First-principles data

HfTaPd6 (P4/mmm); r²SCAN, with independent particles; k_film(365 nm) 3.53; n_film(365 nm) 3.76
Li2PdIn (F-43m); r²SCAN+rVV10; ΔE_f -0.5 eV per atom
La2Si3O9 (P63/m); HSE; calculated smallest direct gap 6.32 eV; calculated E_g^SOC 6.11 eV
Co6Zn5In (P2/m); r²SCAN; ΔE_f 0.1 eV per atom
K2HgSnTe4 (I-42m); HSEsol; ε_∞ 7.55; min. optical phonon freq. (Γ point) 33 1/cm; wavenumber of the highest vibrational mode at the Brillouin zone center with TO–LO splitting 205 1/cm
SrGa2O4 (P63), (10-12) surface plane; r²SCAN (remark: may be polar); specific surface energy 1.3 J/m2
Zn2AlO2N (Cmc21); r²SCAN; compression modulus 164 GPa
Ni6ZnSb (Fm-3m); r²SCAN; ΔE_f -0.1 eV per atom
Zn2SnS4 (I-4), start: r²SCAN, carriers: holes; G₀W₀@r²SCAN, with spin-orbit coupling where it matters, at 300 K; G0W0 hole density-of-states effective mass 1.31 m0
Sc2Zr3Ge4 (P21/c); r²SCAN; mass density 6.13 g/cm3; energy relative to competing phases 24 meV per atom; cohesion energy 5.42 eV per atom; electronic density of states at the Fermi level N(E_F) 0.59 per eV per atom
In5SnSb3Te (P1); QSGW; lowest direct quasiparticle bandgap at the QSGW level 0.29 eV
SrCaSi (Pnma); vdW-DF-cx; mass density 2.94 g/cm3; energy relative to competing phases -17 meV per atom
AcRh6Sn4 (P-6m2); r²SCAN; G-modulus 55 GPa; Young's modulus 148 GPa
ScRh3 (Pm-3m); r²SCAN; V/N 15 Å³/atom; vs measured: volume 14.93 Å³/atom (diffraction)
alpha-PdBi2 (C2/m); r²SCAN+rVV10, from the Fermi surface; average plasma frequency 4.92 eV
pyrochlore La2Hf2O7, (110) surface plane; r²SCAN+rVV10; specific surface energy 1.6 J/m2